According to HSEsol, the point defect Bi_Zn in monoclinic KLiZnO₂ (C2/m) (1 out of 6) has a calculated maximum bandgap in the neighbourhood of the Fermi energy of 1.659 eV, a calculated energy gap between occupied and unoccupied states of 1.433 eV, a total magnetic moment per cell of 1 μB and a max. atomic spin moment ms of 0.348 μB.
According to HSE06, the point defect Cu_Mg in double perovskite MgLa₂GeO₆ (1 out of 4) (remark: doubtful) has a calculated maximum bandgap in the neighbourhood of the Fermi energy of 3.079 eV.
At the HISS level, the point defect Mn_Si in zinc silicate-V (Imma) (1 out of 4) (remark: doubtful) shows a calculated maximum bandgap in the neighbourhood of the Fermi energy of 3.070 eV. Experiment gives undoped Zn2SiO4 (willemite, R-3) a band gap of 5.4 eV.
At the HSE06 level, a neutral Ga vacancy (site 2 of 5) in Ga5NPAs3 (Cm) (30-atom cell) shows a calculated maximum bandgap in the neighbourhood of the Fermi energy of 0.281 eV and a calculated energy gap between occupied and unoccupied states of 0.000 eV.
According to HSE06, Te substituting for Si in Cu2CdSiS4 (Pmn21) (1 in 4) has a calculated maximum bandgap in the neighbourhood of the Fermi energy of 1.373 eV and a calculated energy gap between occupied and unoccupied states of 1.373 eV. When undoped Cu2CdSiS4 (Pmn21) is measured, the band gap is 2.52 eV (powder, UV/Vis/NIR diffuse reflectance).
At the HSE06 level, orthorhombic MgCdZnTe₃ (Imm2) shows a calculated maximum bandgap in the neighbourhood of the Fermi energy of 2.150 eV and a calculated energy gap between occupied and unoccupied states of 2.150 eV.
At the PBE0 level, the point defect B_Al in orthorhombic Sc₃InAl₂N₆ (Pmmm) (1 out of 8) shows a calculated maximum bandgap in the neighbourhood of the Fermi energy of 2.696 eV and a calculated energy gap between occupied and unoccupied states of 2.696 eV.
At the HSE06 level, the point defect Mn_Sb in chalcostibite copper antimony disulfide (Pnma) (1 out of 8) shows a calculated maximum bandgap in the neighbourhood of the Fermi energy of 1.244 eV, a calculated energy gap between occupied and unoccupied states of 0.000 eV, a total magnetic moment per cell of 4 μB and a max. atomic spin moment ms of 4.407 μB. Experimentally, undoped CuSbS2 (Pnma) has a band gap of 1.5 eV (approximate).
At the PBEsol level, the point defect As_S (site 1 of 2) in orthorhombic scandium(III) sulfide (Fddd) (1 out of 24) shows a calculated maximum bandgap in the neighbourhood of the Fermi energy of 0.298 eV and a calculated energy gap between occupied and unoccupied states of 0.000 eV. Experimentally, undoped Sc2S3 (Fddd) has a band gap of 2.8 eV.
At the r²SCAN+D3(BJ) level, monoclinic NbOCl₂Br (C2) shows a calculated maximum bandgap in the neighbourhood of the Fermi energy of 2.500 eV and a calculated energy gap between occupied and unoccupied states of 2.500 eV.
At the HSE06 level, the point defect Ta_Ba in Ruddlesden-Popper Ba₂ZrO₄ (I4/mmm) (1 out of 10) shows a calculated maximum bandgap in the neighbourhood of the Fermi energy of 4.199 eV, a calculated energy gap between occupied and unoccupied states of 0.000 eV, a total magnetic moment per cell of 3 μB and a max. atomic spin moment ms of 0.170 μB.
At the PBEsol+D3 level, the neutral point defect V_Te (next to 2 Zn) in monoclinic Cd₂SnZn₂Te₅ (Cm) (30-atom supercell) shows a calculated maximum bandgap in the neighbourhood of the Fermi energy of 0.416 eV and a calculated energy gap between occupied and unoccupied states of 0.416 eV.
At the TM level, the point defect Ag_Hg in monoclinic Mg₂HgSe₃ (Cc) (1 out of 6) shows a calculated maximum bandgap in the neighbourhood of the Fermi energy of 1.425 eV and a calculated energy gap between occupied and unoccupied states of 0.000 eV.
At the TPSSh level, ThOI2 (R3m) shows a calculated maximum bandgap in the neighbourhood of the Fermi energy of 2.125 eV and a calculated energy gap between occupied and unoccupied states of 2.125 eV.
At the sX-LDA level, the neutral point defect V_O in trigonal MgMnTeO₆ (P312) (27-atom supercell) (remark: not the ground state) shows a calculated maximum bandgap in the neighbourhood of the Fermi energy of 1.403 eV, a calculated energy gap between occupied and unoccupied states of 1.403 eV, a total magnetic moment per cell of 9 μB and a max. atomic spin moment ms of 3.912 μB.
At the MN15 level, orthorhombic barium orthosilicate (Pnma) shows a calculated maximum bandgap in the neighbourhood of the Fermi energy of 7.996 eV and a calculated energy gap between occupied and unoccupied states of 7.996 eV.